PdTe2 [P-3m1], at 1.5 GPa / DFT-PBE / volume 25 Å³/atom; vs lab value: PdTe2 (P-3m1) at ambient pressure: volume 23.90 Å³/atom (113 K, diffraction)
wurtzite ZnS / DFT-r2SCAN / volume 20 Å³/atom; vs lab value: volume 19.81 Å³/atom (diffraction)
rock-salt LaAs, -1.2% biaxial strain in the (001) plane / DFT-r2SCAN / volume 29 Å³/atom; vs lab value: unstrained LaAs (Fm-3m): volume 29.09 Å³/atom (diffraction)
ScMgGe2 [Amm2], -0.8% biaxial strain in the (001) plane / PET-OMAD-S (machine-learned potential) / volume 19 Å³/atom
clinoenstatite (MgSiO3) [P21/c], -0.8% biaxial strain in the (010) plane / DFT-r2SCAN / volume 10 Å³/atom; vs lab value: unstrained MgSiO3 (P21/c): volume 10.61 Å³/atom (diffraction)
Nb4ZrN5 [Immm] / PET-MAD-S 1.6 (machine-learned potential) / volume 11 Å³/atom
Mg4SeTe3 [P3m1], +1% biaxial strain in the (0001) plane / DFT-PBE / volume 33 Å³/atom
WNbGe2 [Pmmm], at 3 GPa / revPBE / volume 17 Å³/atom
AgLaI4 [Pmc21] / DFT (LDA) / volume 37 Å³/atom
CuO [P42/mmc], +1% biaxial strain in the (001) plane / DFT-PBE / volume 11 Å³/atom; vs lab value: unstrained CuO (C2/c): volume 10.13 Å³/atom (diffraction)
ordered YIn0.5Ga0.5Se3 [P-6m2], at 6 GPa / PET-OMat-S (machine-learned potential) / volume 26 Å³/atom
ordered Ge0.75Sn0.25 [P-3m1] / DFT-PBEsol / volume 26 Å³/atom
CdZnSe2 [P3m1] / DFT-PBEsol / volume 25 Å³/atom
TiSi [Cmmm], -1.6% biaxial strain in the (010) plane / AM05 / volume 14 Å³/atom
Hf2ZrBa3O9 [P4/mmm], -0.5% biaxial strain in the (001) plane / DFT-PBEsol / volume 14 Å³/atom
In3NP2 [P3m1] / DFT-PBEsol / volume 22 Å³/atom